Simulation summary

With PET-MAD-S 1.6 (machine-learned potential), we obtain for Cd5S4Se [I-4] a bulk elastic modulus of 58 GPa.

Calculations on Sr on the La site (SrLa) in CsRbLa2O4 [P-6m2] (1 in 8) with r²SCAN yield an energy of substitution of 3.9 eV.

With r²SCAN, we obtain for a neutral Pd vacancy (site 2 of 4) in Mg2HfPd9 [P4/mmm] (48-atom cell) a mean outward displacement of first-shell atoms from the defect site of -0.038 Å and a maximum host-atom displacement of 0.059 Å.

With BEEF-vdW, we obtain for a neutral In vacancy in ZrZnInAl [Pmmm] (32-atom cell, from the pure elements) (remark: doubtful: it includes the strain energy of another functional's geometry) a ΔEf of 1.1 eV.

With rigid-ion Morse (force field), we obtain for ZnSiO3 [R3m] a volume of 9 Å^3/atom. When ZnSiO3 (C2/c) is measured, the volume is 11.05 Å³/atom (diffraction).

With r2SCAN+SOC, we obtain for Hf6C [P-31m] (remark: doubtful: the average over energy may be far from the value at the Fermi level itself, and can even change the other way) a density of electronic states g(E) within roughly 0.4 eV on either side of the Fermi level of 0.701 states/eV per atom.

With HSE06, we obtain for Hf3NbAl2C2 [P3m1] (remark: doubtful: it includes the strain energy of another functional's geometry) an E_f of -0.8 eV atom⁻¹.

With MACE-MPA-0 (machine-learned potential), we obtain for Nb2CrFe3 [P63/mmc] an E_f of -0.1 eV atom⁻¹.

Calculations on Hf3TiSe8 [R-3m] with rev-vdW-DF2 yield a volume of 25 Å^3/atom.

Calculations on the (110) facet of NbPd2 [I4/mmm] (4.7 Å film) with SCAN+rVV10 yield a density of electronic states g(E) within roughly 0.2 eV on either side of the Fermi level of 0.808 states/eV per atom.

Calculations on CdGePAs [I2_12_12_1] with GGA-PBEsol yield a bulk elastic modulus of 68 GPa.

Calculations on the (110) facet of GeSi2 [I4_1/amd] (12.4 Å film, hydrogen-capped) with HSE12s yield a theoretical Eg (direct) of 1.657 eV.

With GGA-PBEsol, we obtain for vanadium on the S site in KCrS2O8 [P-3] (1 in 6) a net spin magnetization integrated over the cell of 8 μ_B and a maximum local spin moment of 2.129 μ_B.

Calculations on the (10-10) surface of CsC8 [P6/mmm] (17.2 Å film) with GGA-PBEsol yield a density of electronic states g(E) within roughly 0.2 eV on either side of the Fermi level of 0.465 states/eV per atom.

Calculations on Al on the Ga site (AlGa) (site 2 of 6) in Ga6As5Sb [Pm] (1 in 24) with HSE06 yield an energy of substitution of -0.3 eV.

With GGA-PBEsol, we obtain for the (001) surface of Sr2SbBr [I41/amd] (10.0 Å film) an E_vac − E_VBM of 3.8 eV.

With PBE0@PBE, we obtain for the (001) facet of gamma-TaNO (6.4 Å film) an EA of 3.2 eV.

Calculations on Rb substituting for Ba in Ba2HfTaO6 [Fm-3m] (1 in 8) with HSE06 yield a density of electronic states g(E) within roughly 0.4 eV on either side of the Fermi level of 0.152 states/eV per atom.

Calculations on P on the O site (PO) in Ru4Cu3O12 [Im-3] (1 in 24) with HSE06 yield a density of electronic states g(E) within roughly 0.4 eV on either side of the Fermi level of 0.260 states/eV per atom.

Calculations on NbSn2S6 [R-3] with rVV10 yield a frequency of the lowest Γ-point optical mode (negative values denote imaginary frequencies) of -102.0 1/cm.

With r²SCAN, we obtain for Zr on the Lu site (ZrLu) in LuMoO4 [C2/c] (1 in 4) a density of electronic states g(E) within roughly 0.4 eV on either side of the Fermi level of 0.160 states/eV per atom, a spin polarisation of the electronic states near the Fermi level of 95.31 %, a net spin magnetization integrated over the cell of 5 μ_B and a maximum local spin moment of 0.675 μ_B.

Calculations on the (110) facet of Cs3IrH6 [Fm-3m] (12.7 Å film) with HSE06 yield an EA of 1.2 eV.

With GGA-PBEsol, we obtain for neutral interstitial F (F_i) in Y4Se5Te [C2/m] (30-atom cell, from the pure elements) a ΔEf of -2.6 eV.

With HSE06, we obtain for In2Ga2N3As [P3m1] a density of electronic states g(E) within roughly 0.4 eV on either side of the Fermi level of 0.054 states/eV per atom.